Calculated properties

formula, symmetry, system, experiment, functional, remark, result
anti-K2NiF4-type K4OBr2(100), -, 10.2 Å film, -, HSEsol+SOC, -, ionization potential 3.56 eV
Pt2Cu(001), Pnma, 4.1 Å film, -, HSE, -, work function 5.11 eV
Ta2WSe2Te4, P3m1, "neutral tantalum vacancy (V_{Ta}) (site 1 of 2), 36-atom cell", -, r2SCAN+rVV10, "doubtful: the cells may differ in a second way, such as a distortion that only some of them made, so their differences needn't come from the stated change", density of states within about 0.4 eV of the Fermi level 0.399 states/eV per atom
tetragonal Nb4N3, -, -, -, GGA-PBEsol, -, density of states within about 0.4 eV of the Fermi level 0.398 states/eV per atom
Pd2Ni, I4/mmm, -, -, MACE-MPA-0 (machine-learned potential), -, volume 14.0 Å³/atom
CoGe, Pnma, -, "CoGe (P213): band gap 0 eV (metallic, no gap)", r²SCAN, -, calculated band gap 0.00 eV
SrCoGa5, P4/mmm, "substitutional lanthanum impurity at the strontium site (La_{Sr}), 1 in 4", -, r²SCAN, -, substitution energy -1.29 eV
ordered Al0.625In0.375Se, Cm, -, -, r2SCAN+D3(BJ), -, hole mass (harmonic mean over directions) 0.410 m_e; energy of mixing from InSe and AlSe in the P63/mmc structure -7.970 meV/atom